Calculated properties

ordered Mg0.8Zn0.2O (R-3m, no. 166), -3% biaxial strain in the (10-10) plane by SevenNet-l3i5+D3(BJ) (machine-learned potential) => volume per atom 9.0 Å3/atom
ordered In0.5Ga1.5O3 (Cm, no. 8), at 3 GPa by DFT (LDA) => volume per atom 10.6 Å3/atom
ordered SnS1.5Se0.5 (P3m1, no. 156), at 0.5 GPa by PBE+D3(BJ) => volume per atom 22.9 Å3/atom
ZnCdHg2S2Te2 (P3m1, no. 156), +1% biaxial strain in the (0001) plane by Stillinger-Weber (force field) => volume per atom 28.1 Å3/atom
monoclinic WO3 (P21/c, no. 14), -2.4% uniaxial strain along [100] by PET-OMAD-S (machine-learned potential) => volume per atom 13.6 Å3/atom; vs observed: unstrained WO3 (P21/c): volume = 13.22 Å³/atom (diffraction)
Pd4SiGe3 (Pm) by PET-OMat-S (machine-learned potential) => volume per atom 16.2 Å3/atom
tetragonal Pt2Si by CHGNet 0.3.0 (machine-learned potential) (remark: doubtful) => volume per atom 15.8 Å3/atom; vs observed: volume = 15.49 Å³/atom (diffraction)
Zn2SeTe (R3m) by DFT (PBE) => volume per atom 26.5 Å3/atom
SnSi4CGe4 (Cm) by DFT (r2SCAN) => volume per atom 19.8 Å3/atom
ZrS2 (Pca21), -0.75% uniaxial strain along [100] by PET-OMAD-S (machine-learned potential) => volume per atom 19.4 Å3/atom
Hg5SSe3Te (Imm2, no. 44) by DFT (PBE) => volume per atom 31.0 Å3/atom
CsTlI3 (Fm-3m, no. 225) by PET-OMat-S (machine-learned potential) => volume per atom 49.5 Å3/atom
paraelectric LiNbO3 (R-3c, no. 167) by rev-vdW-DF2 => volume per atom 10.9 Å3/atom; vs observed: volume = 10.29 Å³/atom (diffraction)
Ti4NbN5 (R-3m, no. 166), -0.8% uniaxial strain along [0001] by GFN1-xTB (tight binding) => volume per atom 8.5 Å3/atom
face-centered cubic Pd by DFT (PBEsol) => volume per atom 14.6 Å3/atom; vs observed: volume = 14.71 Å³/atom (diffraction)
CdCl2 (R-3m) by r2SCAN+D3(BJ)-ATM => volume per atom 25.0 Å3/atom; vs observed: volume = 24.94 Å³/atom (diffraction)